First-principles data

Calculations on tetragonal SbCl$_{3}$F$_{2}$ (#82) with r²SCAN+D4 yield a calculated band gap of 2.5 eV. Calculations on tetragonal Hf$_{3}$SiO$_{8}$ (#121) with an optimally tuned hybrid with spin-orbit coupling yield a calculated band gap of 7.1 eV. With GW (G0W0 from r²SCAN), we obtain for dolomite-type BaTi(BO3)2 (R-3) (start: r²SCAN) a calculated band gap of 5.1 eV. Calculations on monoclinic W$_{2}$Sr$_{2}$N$_{5}$ (#12) with hybrid DFT (HSE06) yield a calculated band gap of 0.9 eV. With DFT (r2SCAN), we obtain for Sc3Te3Se (I4132) a calculated band gap of 0.0 eV. Calculations on CdZnSeS (R3m) with HSE06+D3 yield a calculated band gap of 2.3 eV. As measured, Cd0.5Zn0.5S0.5Se0.5 (wurtzite, P63mc) has a band gap of 2.45 eV (film, 300 K, optical transmission). Calculations on rhombohedral TiMoP$_{3}$O$_{12}$ (#161) with hybrid DFT (HSE06) yield a calculated band gap of 1.6 eV. Calculations on CdGaSbTe (Pmn21) with r²SCAN+rVV10 yield a calculated band gap of 0.7 eV. With hybrid DFT (HSE06), we obtain for tetragonal V$_{2}$HfO$_{6}$ (#136) a calculated band gap of 2.3 eV. Calculations on tetragonal Tm$_{3}$Sb (#86) with DFT-PBEsol (remark: 4f levels left out) yield a calculated band gap of 0.0 eV. With r²SCAN+rVV10, we obtain for tetragonal PbOsSc$_{2}$ (#123) a calculated band gap of 0.0 eV. With DFT (r2SCAN), we obtain for tetragonal Zn$_{2}$HgMg$_{2}$Se$_{5}$ (#119) a calculated band gap of 1.6 eV. Calculations on trigonal Ta$_{2}$CdBa$_{3}$O$_{9}$ (#164) with r²SCANh yield a calculated band gap of 5.0 eV. Calculations on monoclinic Zn$_{2}$Si$_{2}$SbAs$_{3}$ (#5) with hybrid DFT (HSE06) yield a calculated band gap of 1.4 eV. Calculations on CaAl2As2 (R-3m) with hybrid DFT (HSE06) yield a calculated band gap of 0.7 eV. With hybrid DFT (HSE06), we obtain for Sr2NiMoO6 (I4/m) a calculated band gap of 3.4 eV. Experiment gives Sr2NiMoO6 (I4/m) a band gap of 2.1 eV (nanostructure, optical absorption). With DD-r²SCANH with spin-orbit coupling, we obtain for orthorhombic VAgCaO$_{4}$ (#62) a calculated band gap of 4.7 eV. Calculations on orthorhombic SnHf$_{3}$O$_{8}$ (#71) with hybrid DFT (HSE06) yield a calculated band gap of 4.5 eV. With hybrid DFT (HSE06), we obtain for HfS3 (P21/m) a calculated band gap of 2.0 eV. Experimentally, HfS3 (P21/m) has a band gap of 1.95 eV. Calculations on chalcopyrite BeGeP$_{2}$ with an optimally tuned hybrid with spin-orbit coupling yield a calculated band gap of 1.6 eV. With hybrid DFT (HSE06), we obtain for orthorhombic GeS (#62) a calculated band gap of 1.7 eV. Measurements on it find a band gap of 1.8 eV (orthorhombic). With hybrid DFT (HSE06), we obtain for phoenicochroite (CrPb$_{2}$O$_{5}$) a calculated band gap of 2.6 eV. In experiments on CrPb2O5 (C2/m), the band gap is 2.2 eV (film, spectral photoconductivity). Calculations on hexagonal Ga$_{2}$SrO$_{4}$ (#173) with hybrid DFT (HSE06) yield a calculated band gap of 4.7 eV. In the lab, Ga2SrO4 (phase not stated) shows an optical gap of 4.7 eV (optical absorption). With r²SCAN+U, we obtain for triclinic Mo$_{3}$CoK$_{4}$O$_{12}$ (#2) a calculated band gap of 3.4 eV. With r²SCAN+rVV10, we obtain for monoclinic Sn$_{3}$O$_{4}$ (#14) a calculated band gap of 2.1 eV. In the lab, Sn3O4 (P21/c) shows a band gap of 2.46 eV (powder, nanostructure, UV-vis diffuse reflectance). Calculations on monoclinic W$_{2}$N$_{3}$ (#8) with DFT (r2SCAN) yield a calculated band gap of 0.0 eV. Calculations on cubic Mg$_{2}$GeO$_{4}$ (#227) with r²SCAN0 yield a calculated band gap of 6.7 eV. In the lab, Mg2GeO4 (spinel, Fd-3m) shows an optical gap of 5.1 eV (film, spectroscopic ellipsometry). Calculations on trigonal Ta$_{2}$ZnSr$_{3}$O$_{9}$ (#164) with hybrid DFT (HSE06) yield a calculated band gap of 5.0 eV. Calculations on Rh2O3(II)-type In$_{2}$O$_{3}$ with hybrid DFT (HSE06) yield a calculated band gap of 2.5 eV. As measured, In2O3 (phase not stated) has an optical gap of 3.7 eV (direct). With hybrid DFT (HSE06), we obtain for monoclinic Cu$_{2}$Ba$_{2}$S$_{3}$ (#12) a calculated band gap of 2.1 eV. Calculations on Nd2MgGe2 (P4/mbm) with DFT (r2SCAN) (remark: 4f levels left out) yield a calculated band gap of 0.0 eV. Calculations on monoclinic Ga$_{4}$CdSb$_{4}$S (#8) with hybrid DFT (HSE06) yield a calculated band gap of 0.9 eV.